DFT results

## simple cubic Sn
PBEsol results
⟨vF⟩: 13.44 10⁵ m/s

## Ge (P6_3/mmc, no. 194)
PBEsol results
remark: doubtful
⟨vF⟩: 12.45 10⁵ m/s

## MnTe (P6_3/mmc, no. 194), (0001) in-plane biaxial strain of +1.2%
TPSS results
⟨vF⟩: 3.251 10⁵ m/s
maximum spin magnetic moment on a single atom: 3.890 μB
experiment: MnTe (P63/mmc): ordered moment 4.62 μB (for Mn, at 2 K, by neutron diffraction, on a single crystal)

## Cu3Au-type Pt3Zn
RPBE results
remark: doubtful
⟨vF⟩: 4.051 10⁵ m/s

## hcp Mg (P6_3/mmc, no. 194)
PBEsol results
remark: doubtful
⟨vF⟩: 10.37 10⁵ m/s

## TaNbC2 (P4/mmm), on the lattice of TaNbN2
TPSS results
remark: doubtful
⟨vF⟩: 8.882 10⁵ m/s

## CdSiSb2 (P4/mmm, no. 123), same cell size and shape as ZnSiSb2
PBEsol results
remark: doubtful
⟨vF⟩: 9.799 10⁵ m/s

## PdCd3 (Pm-3m), on the lattice of PdAu3
r²SCAN results
⟨vF⟩: 12.59 10⁵ m/s

## NiCu (P-6m2, no. 187)
PBEsol results
remark: doubtful
⟨vF⟩: 3.914 10⁵ m/s

## rock salt HoAs, biaxially strained by +3% in the (110) plane, cell otherwise fixed
revTPSS results
remark: not the ground state
⟨vF⟩: 1.290 10⁵ m/s
maximum spin magnetic moment on a single atom: 3.726 μB

## Mo2RhPt (Pmm2, no. 25), (100) in-plane biaxial strain of +0.8%
RPBE results
remark: doubtful
⟨vF⟩: 4.115 10⁵ m/s

## RhAl3 (Pm-3m, no. 221)
WC results
remark: doubtful
⟨vF⟩: 5.892 10⁵ m/s

## Mn2SSe (P-6m2, no. 187), at p = 5 GPa
PBE results
⟨vF⟩: 2.376 10⁵ m/s
maximum spin magnetic moment on a single atom: 2.954 μB

## RuRhNiAl (F-43m, no. 216)
PBEsol results
⟨vF⟩: 2.178 10⁵ m/s
spin polarization near EF: -1.80 %
Voigt–Reuss–Hill shear modulus: 92.18 GPa
isotropic Young's modulus in the Voigt–Reuss–Hill (VRH) scheme: 243.2 GPa
elastic stiffness coefficient c11: 275.9 GPa
elastic stiffness coefficient c12: 198.3 GPa

## PdAu (R-3m, no. 166), under uniaxial strain of +2.4% in the [1-100] direction, other dimensions fixed
rev-vdW-DF2 results
⟨vF⟩: 4.813 10⁵ m/s
strain energy Es: 6.440 meV atom⁻¹
tension-positive uniaxial stress: 5.006 GPa

## NbMoIrAg (Pmm2, no. 25)
rSCAN results
remark: doubtful
⟨vF⟩: 3.900 10⁵ m/s

## Heusler TiCo2Sn (Fm-3m), at 1.5 GPa
PBEsol results
⟨vF⟩: 3.003 10⁵ m/s
maximum spin magnetic moment on a single atom: 1.020 μB
experiment: TiCo2Sn (Fm-3m) at ambient pressure: ordered moment 1.03 μB (for Co, Moment per Co)

## Zr3Zn (Pmm2, no. 25)
revTPSS results
remark: doubtful
⟨vF⟩: 2.312 10⁵ m/s

## AuCu3-type YIn3
SCAN results
remark: doubtful
⟨vF⟩: 7.032 10⁵ m/s

## NaHg3 (Pm-3m, no. 221)
PBEsol results
remark: doubtful
⟨vF⟩: 9.865 10⁵ m/s

## TaNbP2 (R-3m, no. 166), same cell size and shape as TaNbAs2
WC results
remark: doubtful
⟨vF⟩: 5.043 10⁵ m/s

## BaZrO2 (R3m, no. 160), -2% strain applied along the [0001] axis
PBEsol results
⟨vF⟩: 1.810 10⁵ m/s

## B2 IrAl, at p = 2 GPa
vdW-DF-C09 results
⟨vF⟩: 4.495 10⁵ m/s

## InGaNSb (P3m1, no. 156), (0001) in-plane biaxial strain of +3%
PBE results
remark: doubtful
⟨vF⟩: 4.256 10⁵ m/s
strain energy Es: 14.87 meV atom⁻¹

## SiSn (P-3m1)
PBEsol results
remark: doubtful
⟨vF⟩: 4.396 10⁵ m/s

## AgCu2Al (P-6m2, no. 187)
PBEsol results
⟨vF⟩: 9.485 10⁵ m/s
unscreened plasma energy averaged over polarisation directions: 6.580 eV
unscreened plasma energy in the basal plane: 6.311 eV
intraband plasma energy for polarisation parallel to the c axis: 7.087 eV
ρ0λ averaged over transport directions: 11.93 10⁻¹⁶ Ω m²
basal-plane ρλ: 12.03 10⁻¹⁶ Ω m²

## FeCoMnNi (P4mm)
LDA results
remark: doubtful
⟨vF⟩: 2.126 10⁵ m/s

## NiCu2 (I4/mmm, no. 139)
revPBE results
⟨vF⟩: 4.470 10⁵ m/s

## TiS2 (P-3m1, no. 164), +2.25% strain applied along the [11-20] axis
LDA results
⟨vF⟩: 3.372 10⁵ m/s
strain energy Es: 4.083 meV atom⁻¹
tension-positive uniaxial stress: 3.343 GPa

## InSnTe2 (P4/mmm, no. 123), (001) in-plane biaxial strain of -1%
PBEsol results
⟨vF⟩: 6.123 10⁵ m/s
strain energy Es: 1.739 meV atom⁻¹
average in-plane stress (tensile positive): -0.857 GPa

## Se (Pbam, no. 55)
LDA results
remark: doubtful
⟨vF⟩: 11.23 10⁵ m/s

## hcp Ir (P6_3/mmc, no. 194)
WC results
remark: doubtful
⟨vF⟩: 5.275 10⁵ m/s